Simulation summary

O1 S1 Ti1 [Cmmm] was studied in DFT-PBEsol, where its volume equals 14.0 Å³ per atom. Experimentally, unstrained Sb2 Se3 (Pnma) has a volume of 27.09 Å³/atom (diffraction). Within PBE+D3(BJ), Sb2 Se3 [Pnma] (+2% uniaxial strain parallel to [010]) is found to have a volume of 26.5 Å³ per atom. Ir1 Ni3 Ru4 [Fmm2] was studied in DFT-r2SCAN, where its volume equals 12.7 Å³ per atom. Within DFT (LDA), CuPt-ordered GaAlAs2 is found to have a volume of 22.7 Å³ per atom. Si7 Sn3 [R3m] (+3% uniaxial strain parallel to [11-20]) was studied in DFT-PBEsol, where its volume equals 24.3 Å³ per atom. Within SevenNet-0 (machine-learned potential), Cd1 Ga4 Mg1 O8 [F-43m] (-1% (001) biaxial strain) is found to have a volume of 11.3 Å³ per atom. Mo1 Ru6 W1 [P-6m2] (+2% (0001) biaxial strain) was studied in DFT-PBEsol, where its volume equals 14.2 Å³ per atom. perovskite-type ErRh3C was studied in LDA+U, where its volume equals 13.6 Å³ per atom. C1 Mn3 Zn1 [Pm-3m] (ferromagnetic configuration) was studied in DFT-PBEsol, where its volume equals 11.0 Å³ per atom. Nb1 Se8 Sn3 [P-6m2] was studied in PBE+D3(BJ), where its volume equals 23.4 Å³ per atom. As1 Ga1 In1 Sb1 [Pmm2] was studied in PET-MAD-S 1.6 (machine-learned potential), where its volume equals 28.6 Å³ per atom. C1 Nb1 Si1 Sn1 [P3m1] was studied in DFT-PBEsol, where its volume equals 18.5 Å³ per atom. Within MACE-MPA-0 (machine-learned potential), Al1 As5 Ga2 In2 [Imm2] (Imm2-ordered, unlike-pair fraction 40%) is found to have a volume of 26.0 Å³ per atom. La2ScIn9 [P-3m1] was studied in DFT-PBEsol, where its volume equals 24.8 Å³ per atom. In experiments on unstrained BN (F-43m), the volume is 5.91 Å³/atom (diffraction). wurtzite BN (-2.25% (0001) biaxial strain) was studied in DFT-PBE, where its volume equals 5.7 Å³ per atom. Within Stillinger-Weber (force field), Cd3ZnSe4 [Pm] (+1.6% uniaxial strain along [100]) is found to have a volume of 26.6 Å³ per atom. Within DFT-PBEsol, Al1 Ga1 In2 O6 [R3] (-2.25% uniaxial strain parallel to [1-100]) is found to have a volume of 10.6 Å³ per atom. Within DFT-r2SCAN, SnSi3 [P3m1] (-0.8% biaxial strain in the (0001) plane) is found to have a volume of 23.2 Å³ per atom. Experiment gives unstrained Ca2ZnN2 (I4/mmm) a volume of 16.26 Å³/atom (diffraction). Ca2ZnN2 [I4/mmm] (+0.8% biaxial strain in the (001) plane) was studied in DFT-PBEsol, where its volume equals 15.9 Å³ per atom. Within DFT-PBEsol, In1 N4 Sc2 Y1 [I4/mmm] (+2.25% uniaxial strain parallel to [100]) is found to have a volume of 12.6 Å³ per atom. Experiment gives unstrained GeTe (Fm-3m) a volume of 26.81 Å³/atom (diffraction). alpha-GeTe [R3m] (-1.5% (0001) biaxial strain) was studied in DFT-PBEsol, where its volume equals 25.8 Å³ per atom. Within DFT-r2SCAN, N3 Ta1 W2 [R32] (+1% (0001) biaxial strain) is found to have a volume of 10.6 Å³ per atom. Hg3V5O14 [P31m] was studied in PBE+U, where its volume equals 15.6 Å³ per atom. Within PBE+D3+SOC, Ga1 In1 P1 Sb1 [Pmm2] is found to have a volume of 27.9 Å³ per atom.